First-principles data

At the r2SCAN level, the (110) surface of zinc-blende AlAs (F-43m) (14.1 Å film) shows a mean distance to the nearest neighbour of 2.442 Å, a distance between the film's outermost nuclei of 12.48 Å and a shortest distance between two atoms of 2.418 Å.
According to PBE+D3, a (11-20) slab of AlGaN2 (P3m1) (9.4 Å film) has an ionization energy of 5.79 eV.
According to LDA, a beryllium substitutional on gallium in GaInAsSb (R3m) (1 in 7) has a density of states within about 0.4 eV of the Fermi level of 0.137 states/eV per atom.
At the SevenNet-l3i5 (machine-learned potential) level, a fluorine substitutional on oxygen (next to 4 Li and 2 Ti) in TiLiO2 (P4/mmm) (1 in 16) shows a substitution energy of 0.04 eV.
At the PBE+D3(BJ) level, a nitrogen substitutional on sulfur (site 1 of 5) in Sn2Hf2Se3S5 (P1) (1 in 10) shows a lattice constant a of 3.659 Å, a lattice constant b of 6.363 Å, a lattice constant c of 12.30 Å, a mean distance from the doped site to its 3 nearest neighbours of 2.064 Å and a change in volume per atom of -3.131 %.
At the LDA level, a sheet of PbBr2 (Pnma) (2 layers) shows an electron affinity of 4.66 eV.
At the PET-OMAD-S (machine-learned potential) level, WHfO4 (Pmn2_1) shows a volume of 11.8 Å³/atom.
According to PBE, the (010) surface of PtPd3Ni2Si3 (Amm2) (15.9 Å film) has a density of states within about 0.2 eV of the Fermi level of 0.288 states/eV per atom.
According to PBE, Cd6SeS2Te3 (P31m) has a shear modulus (Hill average) of 13.85 GPa, a Young's modulus (Hill average) of 37.40 GPa, a highest zone-centre vibration of the computed cell of 245.2 cm⁻¹, a Poisson's ratio (Hill average) of 0.350, a longitudinal speed of sound in a polycrystal of 3.396 km/s and a transverse speed of sound in a polycrystal of 1.630 km/s.
At the MACE-MPA-0 (machine-learned potential) level, Ge7Si5 (P3m1) shows a bulk modulus of 79 GPa.
At the r2SCAN level, a (010) slab of NiCoSi2 (Pmc2_1) (11.6 Å film) shows a work function of 4.16 eV.
At the r²SCAN+D4 level, a neutral selenium-site vacancy (site 2 of 3) in ZnCd5S3Se3 (P3m1) (48-atom cell, from the pure elements) shows a defect formation energy of 2.92 eV.
At the LDA level, a bismuth substitutional on molybdenum in MoNbS4 (P-6m2) (1 in 4) (remark: doubtful) shows a density of states within about 0.4 eV of the Fermi level of 0.524 states/eV per atom.
According to LDA, InAlSc2N4 (Pmm2) has a mean electronic relative permittivity of 8.428.
According to r2SCAN, a neutral magnesium-site vacancy (site 1 of 2) in HgCdMg2Te4 (Pm) (32-atom cell) has a mean outward shift of the defect site's first shell of neighbours of -0.193 Å and a largest shift of a host atom of 0.289 Å.
When TiSrO3 (I4/mcm) is measured, the band gap is 3.25 eV (perovskite, single crystal, 8 K, time-gated photoluminescence). According to HSE06, tetragonal TiSrO3 has a calculated band gap of 3.47 eV.